Relaxed structures from a DFT study of Sc on Ta's site in LiTaO3 (R3c)

They can include metastable forms and reference structures, such as a clean host or a free molecule. Learned potentials proposed many of the starting structures, and made any amorphous part.

A periodic cell (Li16O48ScTa15), relaxed in DD-RSH-CAM with forces of up to 0.15 eV/Å left:
80
Lattice="5.1374 -8.8982 0 -5.1374 -8.8982 0 -5.1374 -2.9661 -9.201" pbc="T T T"
Li -2.622 -16.313 -9.184
Li -5.112 -11.897 -9.167
Li -0.099 -11.756 -9.188
Li -2.564 -7.436 -9.155
Ta -5.215 -6.119 -8.566
Ta -5.158 -14.831 -8.462
Ta -7.699 -10.388 -8.457
Ta -2.577 -10.352 -8.487
O -4.205 -19.411 -7.606
O -1.717 -15.165 -7.609
O -1.553 -11.611 -7.61
O -4.162 -16.12 -7.479
O -6.782 -15.033 -7.506
O -4.503 -13.291 -7.537
O -6.682 -11.68 -7.468
O -4.199 -10.598 -7.509
O -7.091 -8.877 -7.489
O -1.947 -8.805 -7.541
O -4.146 -7.27 -7.503
O -4.764 -4.624 -7.153
Li -2.406 -13.321 -6.984
Li -5.169 -17.734 -6.904
Li -5.136 -8.928 -6.846
Li -2.547 -4.44 -6.714
Ta -2.574 -16.314 -6.169
Ta -5.096 -11.888 -6.191
Sc 0.081 -11.653 -6.205
Ta -2.561 -7.414 -6.167
O -0.477 -13.586 -5.979
O -3.386 -12.127 -5.252
O -3.596 -17.596 -5.202
O -3.099 -14.744 -5.192
O -6.054 -13.169 -5.182
O -5.679 -10.361 -5.197
O -3.571 -8.698 -5.192
O -6.084 -7.688 -5.22
O -0.941 -7.624 -5.204
O -3.111 -5.877 -5.201
O -3.338 -3.151 -5.167
O -0.722 -10.247 -5.087
Li -5.048 -6.012 -4.651
Li -7.665 -10.367 -4.566
Li -2.579 -10.384 -4.58
Li -0.103 -5.991 -4.586
Ta -0.041 -8.952 -3.892
Ta -5.138 -8.901 -3.872
Ta -2.585 -4.354 -3.897
Ta -2.75 -13.333 -3.782
O -1.522 -14.55 -3.002
O -1.612 -18.031 -2.902
O 0.944 -13.533 -2.923
O -1.966 -11.82 -2.925
O -4.115 -10.188 -2.892
O 1.02 -10.17 -2.88
O -4.527 -7.344 -2.948
O 0.63 -7.315 -2.947
O -1.536 -5.73 -2.909
O -4.27 -13.475 -2.833
O -1.628 -9.08 -2.816
O -1.918 -2.903 -2.844
Li -2.55 -16.303 -2.27
Li -2.603 -7.358 -2.33
Li -0.058 -2.882 -2.264
Li -0.013 -11.844 -2.249
Ta 0.02 -14.801 -1.607
Ta -2.577 -10.349 -1.552
Ta -0.048 -6.062 -1.62
Ta 2.562 -10.371 -1.546
O -1.056 -16.066 -0.693
O -3.491 -6.166 -0.656
O -0.598 -13.285 -0.619
O 1.539 -11.662 -0.6
O -0.957 -10.618 -0.6
O -3.223 -8.883 -0.557
O 1.945 -8.823 -0.632
O -1.018 -7.297 -0.606
O 1.595 -6.122 -0.645
O -0.676 -4.465 -0.605
O -0.948 -1.708 -0.553
O -3.621 -11.636 -0.534

A periodic cell (Li16O48ScTa15, charge -2), relaxed in DD-RSH-CAM:
80
Lattice="5.1374 -8.8982 0 -5.1374 -8.8982 0 -5.1374 -2.9661 -9.201" pbc="T T T"
Li -5.15 -11.831 -9.198
Li -7.661 -7.42 -9.2
Li 0.001 -11.86 -9.065
Ta -5.137 -14.833 -8.474
Ta -7.714 -10.372 -8.478
Ta -2.573 -10.396 -8.477
Ta -5.124 -5.93 -8.477
O -4.182 -19.448 -7.577
O -1.612 -11.694 -7.574
O -4.471 -4.449 -7.577
O -4.135 -16.127 -7.508
O -1.625 -15.067 -7.516
O -6.762 -15.047 -7.512
O -4.513 -13.308 -7.516
O -6.686 -11.668 -7.513
O -4.209 -10.603 -7.519
O -7.077 -8.843 -7.522
O -1.959 -8.849 -7.522
O -4.122 -7.243 -7.514
Li -2.49 -13.34 -6.854
Li -0.023 -8.969 -6.85
Li -5.138 -8.9 -6.91
Li -2.614 -4.401 -6.855
Ta -2.578 -16.313 -6.178
Ta -5.13 -11.879 -6.178
Sc 0.003 -11.867 -6.198
Ta -2.56 -7.411 -6.176
O -3.559 -17.613 -5.209
O -3.215 -14.814 -5.215
O -1.076 -13.251 -5.177
O -6.107 -13.174 -5.211
O -3.514 -12.073 -5.207
O -5.743 -10.339 -5.214
O -0.655 -10.236 -5.178
O -3.574 -8.705 -5.207
O -6.082 -7.643 -5.208
O -0.946 -7.602 -5.21
O -3.191 -5.9 -5.214
O -3.398 -3.204 -5.172
Li -0.013 -14.809 -4.604
Li -2.538 -10.375 -4.592
Li -2.58 -1.506 -4.6
Li 0.004 -5.932 -4.52
Ta -2.506 -13.346 -3.913
Ta -0.029 -8.953 -3.911
Ta -5.138 -8.901 -3.886
Ta -2.6 -4.397 -3.911
O -1.62 -18.023 -2.915
O -1.564 -14.653 -2.875
O -4.191 -13.585 -2.936
O 0.936 -13.571 -2.907
O -1.945 -11.816 -2.907
O -4.128 -10.188 -2.912
O 1.015 -10.2 -2.903
O -1.633 -9.113 -2.879
O -4.521 -7.375 -2.918
O 0.61 -7.37 -2.936
O -1.549 -5.736 -2.932
O -1.933 -2.924 -2.878
Li 0.001 -11.867 -2.288
Li -2.536 -7.381 -2.269
Li 2.524 -7.405 -2.268
Li 0.016 -3.013 -2.269
Ta 0.001 -14.839 -1.581
Ta -2.569 -10.379 -1.58
Ta 2.576 -10.385 -1.579
Ta 0.001 -5.934 -1.637
O -0.999 -16.12 -0.607
O -0.604 -13.304 -0.609
O -3.573 -11.694 -0.638
O 1.56 -11.671 -0.604
O -0.945 -10.611 -0.603
O -3.181 -8.865 -0.61
O 1.942 -8.849 -0.642
O -1.016 -7.22 -0.64
O 1.626 -6.17 -0.638
O -3.496 -6.147 -0.638
O -0.599 -4.404 -0.641
O -0.948 -1.705 -0.604
Li 2.551 -4.485 0

A periodic cell (Li16O48ScTa15, charge -1, net moment 1 μB), relaxed in DD-RSH-CAM with forces of up to 0.18 eV/Å left:
80
Lattice="5.1374 -8.8982 0 -5.1374 -8.8982 0 -5.1374 -2.9661 -9.201" pbc="T T T"
Li -5.136 -11.869 -9.189
Li -2.594 -7.462 -9.193
Li -0.012 -11.88 -9.119
Ta -5.157 -14.846 -8.482
Ta -7.71 -10.375 -8.476
Ta -2.572 -10.397 -8.474
Ta -5.107 -5.92 -8.477
O -4.203 -19.402 -7.593
O -1.618 -11.711 -7.561
O -4.464 -4.421 -7.594
O -4.114 -16.097 -7.496
O -6.767 -15.054 -7.514
O -1.61 -15.032 -7.504
O -4.537 -13.291 -7.538
O -6.7 -11.658 -7.49
O -4.209 -10.609 -7.511
O -7.07 -8.83 -7.531
O -1.959 -8.849 -7.526
O -4.119 -7.238 -7.513
Li -2.616 -13.336 -7.048
Li -5.12 -8.903 -6.911
Li -0.027 -8.907 -6.857
Li -2.61 -4.419 -6.851
Sc 0.064 -11.786 -6.278
Ta -2.546 -16.318 -6.191
Ta -5.128 -11.888 -6.173
Ta -2.562 -7.422 -6.176
O -3.553 -17.573 -5.204
O -3.108 -14.746 -5.225
O -6.103 -13.177 -5.198
O -3.477 -12.108 -5.226
O -5.735 -10.349 -5.208
O -0.634 -10.236 -5.183
O -3.57 -8.714 -5.204
O -6.058 -7.658 -5.219
O -0.938 -7.608 -5.22
O -3.176 -5.903 -5.211
O -3.404 -3.201 -5.182
O -0.914 -13.312 -5.103
Li -2.521 -10.4 -4.632
Li -5.061 -6.036 -4.551
Li -2.578 -1.503 -4.592
Li -0.04 -5.965 -4.533
Ta -5.142 -8.925 -3.882
Ta -0.029 -8.943 -3.912
Ta -2.611 -4.396 -3.911
Ta -2.638 -13.366 -3.821
O -1.622 -18.029 -2.916
O 0.907 -13.579 -2.927
O -4.239 -13.536 -2.906
O -1.928 -11.827 -2.949
O -4.121 -10.198 -2.908
O 1.019 -10.184 -2.904
O -1.632 -9.112 -2.88
O -4.543 -7.365 -2.934
O 0.6 -7.33 -2.949
O -1.565 -5.736 -2.91
O -1.948 -2.925 -2.879
O -1.614 -14.637 -2.846
Li 0.004 -11.861 -2.282
Li -2.566 -7.384 -2.305
Li 2.506 -7.417 -2.257
Li -0.037 -2.979 -2.218
Ta -0.004 -14.847 -1.575
Ta -2.572 -10.376 -1.584
Ta 2.57 -10.385 -1.58
Ta -0.04 -5.964 -1.596
O -3.574 -11.701 -0.651
O -3.49 -6.156 -0.652
O -1.007 -16.126 -0.609
O -0.603 -13.309 -0.603
O 1.552 -11.669 -0.606
O -0.943 -10.625 -0.621
O -3.174 -8.868 -0.606
O 1.943 -8.847 -0.636
O -1.021 -7.257 -0.619
O 1.606 -6.176 -0.631
O -0.612 -4.413 -0.62
O -0.944 -1.719 -0.619
Li -2.536 -4.437 -0.019

A periodic cell (Li16O48ScTa15, charge +4, net moment 2 μB), relaxed in DD-RSH-CAM with forces of up to 0.18 eV/Å left:
80
Lattice="5.1374 -8.8982 0 -5.1374 -8.8982 0 -5.1374 -2.9661 -9.201" pbc="T T T"
Li -5.103 -11.92 -9.166
Li -7.533 -16.399 -9.11
Ta -5.002 -6.18 -8.898
Ta -5.115 -14.785 -8.486
Ta -2.601 -10.38 -8.462
Ta -7.694 -10.319 -8.444
O -4.226 -19.198 -7.584
O -3.98 -15.979 -7.456
O -6.703 -15.11 -7.497
O -4.612 -13.216 -7.529
O -1.627 -11.689 -7.519
O -4.225 -10.586 -7.471
O -1.963 -8.84 -7.517
O -7.067 -8.743 -7.504
O -4.125 -7.17 -7.53
O -6.806 -11.626 -7.367
O -1.36 -14.755 -7.249
O -4.776 -4.617 -7.162
Li -5.181 -17.516 -7.126
Li -2.833 -13.127 -6.933
Li -5.127 -8.823 -6.883
Li -7.359 -13.499 -6.746
O -0.592 -14.018 -6.467
Sc -0.023 -11.403 -6.358
Ta -5.173 -11.795 -6.168
Ta -2.566 -7.437 -6.162
Ta -2.61 -16.399 -6.048
O -3.054 -14.734 -5.166
O -6.192 -13.122 -5.188
O -3.495 -12.163 -5.216
O -3.592 -8.692 -5.198
O -6.063 -7.637 -5.174
O -0.926 -7.641 -5.203
O -3.139 -5.846 -5.238
O -3.572 -17.638 -5.122
O -5.746 -10.333 -5.129
O -3.537 -3.067 -5.098
O -0.772 -10.292 -5.006
Li -5.203 -14.874 -4.73
Li -2.646 -10.446 -4.603
Li 2.641 -10.371 -4.417
Li -4.952 -6.138 -4.382
Ta -0.061 -8.959 -3.874
Ta -5.124 -8.888 -3.857
Ta -2.53 -4.512 -3.803
Ta -2.785 -13.351 -3.72
O 0.907 -13.562 -2.974
O -1.977 -11.813 -2.956
O -1.554 -14.56 -2.927
O -4.091 -10.166 -2.877
O 1.026 -10.173 -2.857
O -4.529 -7.339 -2.915
O 0.656 -7.35 -2.91
O -1.576 -5.8 -2.863
O -1.968 -2.937 -2.878
O -1.583 -18.056 -2.849
O -4.331 -13.505 -2.802
O -1.626 -9.017 -2.769
Li -5.219 -11.738 -2.693
Li -2.498 -16.36 -2.265
Li -0.041 -11.884 -2.328
Li -2.659 -7.346 -2.257
Ta -0.022 -14.818 -1.573
Ta 2.552 -10.383 -1.551
Ta -2.507 -10.284 -1.595
Ta 0.011 -6.143 -1.599
O -3.484 -6.202 -0.684
O -1.06 -16.091 -0.643
O -0.537 -13.303 -0.561
O -3.472 -11.775 -0.638
O 1.606 -11.68 -0.554
O -0.916 -10.626 -0.617
O 1.965 -8.853 -0.593
O 1.595 -6.135 -0.586
O -0.747 -4.526 -0.587
O -0.889 -1.762 -0.556
O -3.217 -8.93 -0.475
O -1.005 -7.309 -0.546
Li -5.21 -8.843 -0.342
Li 2.413 -13.434 -0.131

A periodic cell (Li16O48ScTa15, charge +3, net moment 1 μB), relaxed in DD-RSH-CAM with forces of up to 0.24 eV/Å left:
80
Lattice="5.1374 -8.8982 0 -5.1374 -8.8982 0 -5.1374 -2.9661 -9.201" pbc="T T T"
Li -5.136 -11.886 -9.182
Li -7.692 -7.407 -9.179
Ta -5.114 -14.828 -8.499
Ta -7.712 -10.351 -8.486
Ta -2.607 -10.394 -8.501
Ta -5.073 -5.952 -8.487
O -1.82 -11.853 -7.622
O -4.179 -19.264 -7.515
O -4.058 -16.038 -7.465
O -6.699 -15.155 -7.478
O -1.54 -14.991 -7.465
O -4.612 -13.304 -7.462
O -4.25 -10.605 -7.518
O -7.041 -8.798 -7.518
O -4.073 -7.288 -7.507
O -4.278 -4.542 -7.524
O -6.776 -11.65 -7.445
O -1.907 -8.969 -7.442
Li -5.085 -17.636 -7.012
Li -7.552 -13.463 -7.049
Li -2.736 -13.423 -6.996
Li -5.121 -8.905 -6.993
Sc -0.072 -11.879 -6.931
Ta -2.463 -16.313 -6.204
Ta -5.179 -11.794 -6.185
Ta -2.575 -7.483 -6.195
Li -5.102 -14.837 -5.414
O -3.076 -14.689 -5.256
O -3.533 -17.53 -5.173
O -6.254 -13.13 -5.229
O -3.577 -12.108 -5.164
O -5.782 -10.298 -5.187
O -3.546 -8.756 -5.178
O -0.885 -7.76 -5.235
O -6.015 -7.583 -5.178
O -3.104 -5.918 -5.178
O -0.701 -12.838 -5.054
O -0.417 -10.717 -5.07
Li -2.479 -19.013 -4.381
O -0.211 -11.803 -4.398
Li -2.788 -10.443 -4.408
Li -4.992 -5.949 -4.444
Ta -5.111 -8.864 -3.92
Ta -2.775 -13.392 -3.783
Ta 0.111 -8.719 -3.781
Ta -2.391 -4.669 -3.748
O 0.995 -13.629 -2.978
O 1.111 -10.148 -2.967
O -2.004 -2.983 -2.959
O -1.547 -18.03 -2.852
O -1.565 -14.566 -2.911
O -2.071 -11.812 -2.93
O -1.524 -9.164 -2.92
O -4.527 -7.382 -2.858
O -4.316 -13.544 -2.83
O -4.118 -10.113 -2.847
O 0.741 -7.328 -2.799
O -1.538 -5.924 -2.779
Li -2.465 -16.317 -2.229
Li 0.085 -11.891 -2.176
Li -2.589 -7.529 -2.212
Li -0.024 -2.887 -2.24
Ta 0.016 -14.808 -1.574
Ta -2.524 -10.402 -1.57
Ta 2.57 -10.387 -1.573
Ta 0.024 -5.948 -1.439
Li -5.116 -8.908 -1.059
O 1.931 -8.85 -0.669
O -0.899 -1.752 -0.656
O -1.019 -16.117 -0.644
O -0.589 -13.275 -0.623
O -3.538 -11.698 -0.621
O 1.568 -11.679 -0.605
O -0.912 -10.607 -0.594
O -3.148 -8.818 -0.646
O -3.487 -6.123 -0.621
O 1.67 -6.106 -0.555
O -0.629 -4.43 -0.55
O -0.958 -7.26 -0.528
Li -2.515 -13.325 -0.006

A periodic cell (Li16O48ScTa15, charge +3, net moment 1 μB), relaxed in HSE06 with forces of up to 0.20 eV/Å left:
80
Lattice="5.1374 -8.8982 0 -5.1374 -8.8982 0 -5.1374 -2.9661 -9.201" pbc="T T T"
Li -7.656 -16.288 -9.198
Li -2.557 -16.305 -9.17
Li -5.125 -11.886 -9.173
Ta -5.111 -14.829 -8.507
Ta -7.718 -10.359 -8.472
Ta -2.602 -10.39 -8.495
Ta -5.08 -5.948 -8.487
O -1.83 -11.871 -7.624
O -4.181 -19.259 -7.489
O -4.064 -16.041 -7.459
O -6.701 -15.147 -7.477
O -1.548 -14.978 -7.462
O -4.608 -13.306 -7.458
O -4.252 -10.599 -7.52
O -7.036 -8.801 -7.513
O -4.079 -7.294 -7.511
O -4.26 -4.543 -7.522
O -6.78 -11.662 -7.436
O -1.895 -8.963 -7.444
Li -5.089 -17.626 -6.992
Li -7.54 -13.461 -7.018
Li -2.74 -13.434 -6.97
Li -5.123 -8.903 -6.981
Sc -0.081 -11.888 -6.93
Ta -2.465 -16.315 -6.195
Ta -5.169 -11.796 -6.175
Ta -2.579 -7.475 -6.19
Li -5.104 -14.836 -5.455
O -3.09 -14.694 -5.251
O -3.528 -17.553 -5.171
O -6.243 -13.136 -5.227
O -3.552 -12.091 -5.167
O -5.802 -10.295 -5.192
O -3.536 -8.776 -5.186
O -0.883 -7.748 -5.238
O -5.997 -7.565 -5.186
O -3.127 -5.899 -5.189
O -0.696 -12.884 -5.076
O -0.476 -10.707 -5.075
Li -5.006 -5.941 -4.452
Li -2.478 -19.041 -4.383
O -0.191 -11.815 -4.42
Li -2.756 -10.437 -4.411
Ta -5.106 -8.866 -3.918
Ta -2.772 -13.392 -3.779
Ta 0.106 -8.719 -3.782
Ta -2.393 -4.664 -3.748
O 0.995 -13.607 -2.963
O 1.087 -10.163 -2.961
O -1.99 -2.967 -2.975
O -1.559 -18.023 -2.867
O -1.564 -14.585 -2.916
O -2.037 -11.819 -2.921
O -4.12 -10.13 -2.855
O -1.542 -9.149 -2.926
O -4.511 -7.378 -2.865
O -4.316 -13.524 -2.826
O 0.753 -7.316 -2.813
O -1.538 -5.935 -2.794
Li -0.033 -2.883 -2.251
Li -2.46 -16.315 -2.239
Li 0.082 -11.886 -2.205
Li -2.59 -7.527 -2.214
Ta 0.018 -14.808 -1.568
Ta -2.522 -10.401 -1.569
Ta 2.567 -10.385 -1.573
Ta 0.02 -5.95 -1.437
Li -5.115 -8.908 -1.04
O 1.919 -8.846 -0.677
O -1.006 -16.127 -0.635
O -0.61 -13.272 -0.627
O -3.537 -11.705 -0.627
O 1.575 -11.699 -0.613
O -0.898 -10.59 -0.596
O -3.158 -8.824 -0.632
O -3.483 -6.114 -0.614
O 1.678 -6.097 -0.558
O -0.645 -4.426 -0.557
O -0.9 -1.735 -0.649
O -0.95 -7.268 -0.526

A periodic cell (Li16O48ScTa15, charge +3, net moment 1 μB), relaxed in DD-RSH-CAM with forces of up to 0.24 eV/Å left:
80
Lattice="5.1374 -8.8982 0 -5.1374 -8.8982 0 -5.1374 -2.9661 -9.201" pbc="T T T"
Li -2.566 -16.303 -9.171
Li -5.129 -11.898 -9.18
Ta -5.112 -14.829 -8.492
Ta -2.617 -10.39 -8.505
Ta -7.708 -10.35 -8.479
Ta -5.077 -5.952 -8.491
O -1.831 -11.857 -7.64
O -4.181 -19.264 -7.516
O -4.05 -16.044 -7.473
O -6.712 -15.155 -7.493
O -1.54 -14.993 -7.463
O -4.607 -13.29 -7.477
O -4.254 -10.602 -7.52
O -7.041 -8.802 -7.513
O -4.075 -7.283 -7.512
O -4.287 -4.532 -7.543
O -6.778 -11.652 -7.437
O -1.911 -8.968 -7.445
Li -5.079 -17.624 -6.997
Li -7.555 -13.47 -7.033
Li -2.743 -13.429 -6.986
Sc -0.088 -11.873 -6.943
Li -5.124 -8.902 -6.95
Ta -2.469 -16.31 -6.2
Ta -5.173 -11.807 -6.184
Ta -2.57 -7.476 -6.201
O -3.539 -17.531 -5.171
Li -5.092 -14.845 -5.185
O -3.068 -14.686 -5.247
O -6.25 -13.133 -5.22
O -3.566 -12.11 -5.167
O -5.772 -10.302 -5.188
O -3.546 -8.748 -5.183
O -0.884 -7.767 -5.239
O -6.013 -7.593 -5.18
O -3.1 -5.905 -5.188
O -0.665 -12.856 -5.07
O -0.507 -10.719 -5.062
O -0.162 -11.806 -4.453
Li -5.005 -5.975 -4.45
Li -2.448 -19.028 -4.38
Li -2.75 -10.428 -4.43
Ta -5.101 -8.872 -3.915
Ta -2.756 -13.376 -3.778
Ta 0.103 -8.73 -3.778
Ta -2.406 -4.661 -3.747
O 0.99 -13.621 -2.971
O 1.09 -10.16 -2.968
O -2.01 -2.969 -2.975
O -1.554 -18.036 -2.865
O -1.558 -14.57 -2.914
O -2.028 -11.811 -2.931
O -4.109 -10.128 -2.854
O -1.535 -9.153 -2.917
O -4.525 -7.384 -2.86
O -4.303 -13.536 -2.839
O 0.732 -7.318 -2.823
O -1.533 -5.916 -2.797
Li -2.46 -16.318 -2.255
Li -0.031 -2.882 -2.259
Li 0.058 -11.88 -2.193
Li -2.594 -7.527 -2.219
Ta 0.017 -14.812 -1.566
Ta -2.527 -10.397 -1.565
Ta 2.566 -10.387 -1.571
Ta 0.018 -5.945 -1.443
Li -5.119 -8.908 -1.041
O 1.92 -8.842 -0.684
O -0.903 -1.751 -0.666
O -1.021 -16.122 -0.648
O -0.589 -13.279 -0.615
O -3.542 -11.703 -0.63
O 1.568 -11.679 -0.603
O -0.91 -10.61 -0.594
O -3.147 -8.82 -0.644
O -3.48 -6.127 -0.623
O 1.668 -6.102 -0.565
O -0.636 -4.43 -0.558
O -0.953 -7.259 -0.531
Li -2.511 -13.315 0
